Simulation summary

crystal & space group & case & measured & theory & calculated lowest direct bandgap [eV] \\
\hline
Ga2SeS & P-6m2 & -3.6% biaxial strain in the (0001) plane, other dimensions held & - & GLLB-SC & 3.144 \\
Ge$_3$Se$_4$Sn & #6 & -3.6% [010] uniaxial strain & - & HSE06 hybrid DFT & 1.263 \\
Rb4GaTaF12 & P-3m1 & - & - & HSE06 hybrid DFT & 6.191 \\
lead titanium tin oxide (Pb$_3$Ti$_2$SnO$_9$) & #6 & (001) plane strained biaxially by +1.5% & - & LDA+U & 2.365 \\
BN (boron nitride) & - & 2D sheet & - & HSEsol & 6.091 \\
potassium zinc phosphide (K$_4$ZnP$_2$) & #166 & - & - & HSE06@PBE & 1.686 \\
AlBN$_2$ & #156 & -3% [11$\bar{2}$0] uniaxial strain & - & r2SCAN meta-GGA & 5.444 \\
Bi$_3$S$_6$Sb & - & 2D sheet & - & HSE06@PBE & 1.730 \\
cadmium zinc telluride (Cd$_4$ZnTe$_5$) & #44 & (001) plane strained biaxially by -2% & Cd0.8Zn0.2Te (alloy, F-43m): optical gap = 1.57 eV (300 K, transmission cut-on energy, optical transmission) & HSE06@PBE & 1.419 \\
Al$_2$AsP & #156 & - & - & GW (G0W0 from PBEsol) & 2.526 \\
calcium cadmium phosphide (CaCd$_2$P$_2$) & #164 & external pressure of 3 GPa & CaCd2P2 (P-3m1) at ambient pressure: band gap = 1.58 eV (powder, photoluminescence) & GGA-PBE & 0.969 \\
2H-tungsten telluride & #194 & +0.75% [1$\bar{1}$00] uniaxial strain & - & rVV10 & 0.881 \\
Br$_3$Cl$_3$Cs$_2$Ge$_2$ & #115 & - & - & SCAN & 1.049 \\
rubidium potassium titanium chloride (RbKTiCl$_6$) & #216 & +1% [001] uniaxial strain, lateral dimensions fixed & - & GGA-PBE & 2.144 \\
gamma-triphosphorus pentanitride & - & - & - & optB88-vdW & 3.192 \\
WO3 & P-421m & - & WO3 (P21/c): smallest direct gap = 3.5 eV (direct optical gap, photoelectrochemical) & HSE06@PBE & 2.772 \\
indium gallium phosphide (InGaP$_2$) & #156 & +3% shear, axes [11$\bar{2}$0] and [1$\bar{1}$00] & unstrained Ga0.5In0.5P (alloy, F-43m): band gap = 1.9 eV (298 K, direct, random alloy (disordered Ga/In)) & TASK & 1.588 \\
rubidium potassium sulfide (RbKS$_3$) & #36 & -3% [001] uniaxial strain & - & HSE06@PBE & 2.487 \\
LiNO3 (lithium nitrate) & R-3c, #167 & uniaxial ε_[11-20] = +1%, ε_⊥ = 0 & - & PBEsol+D3(BJ) & 3.406 \\
Ge$_2$Sb$_2$Se$_5$ & #8 & - & - & HSEsol & 0.377 \\
OTe$_5$Zn$_6$ & #157 & - & - & r2SCAN meta-GGA & 0.440 \\
InGaSe2 & P63mc & - & - & DFT-LDA & 0.378 \\
hafnium tin oxide (HfSnO$_4$) & #65 & - & - & GW (G0W0 from PBE) & 4.037 \\
copper indium tungsten oxide (CuInW$_2$O$_8$) & #15 & - & - & B3LYP & 1.954 \\
CO$_8$Si$_3$ & #65 & - & - & GGA-PBEsol & 2.064 \\
scandium aluminum nitride (ScAlN$_2$) & #33 & - & - & HSEsol & 4.397 \\
Cs2SrV4O12 & P4/mmm & at 3 GPa & - & DFT-LDA & 2.579 \\
magnesium tin oxide (MgSnO$_2$) & #99 & - & - & LDA+U & 1.821 \\
As$_3$Ba$_5$H & #193 & - & - & DFT-LDA & 0.459 \\
HfZrTi2O8 & C222 & -2% biaxial strain in the (100) plane & - & vdW-DF & 2.069 \\
O$_6$SiSnZn$_2$ & #146 & +2.25% shear, axes [0001] and [1$\bar{1}$00] & - & PBE0@PBE & 4.359 \\
Cd$_2$Se$_4$TeZn$_3$ & #44 & (001) plane strained biaxially by +3% & - & HSEsol & 1.318 \\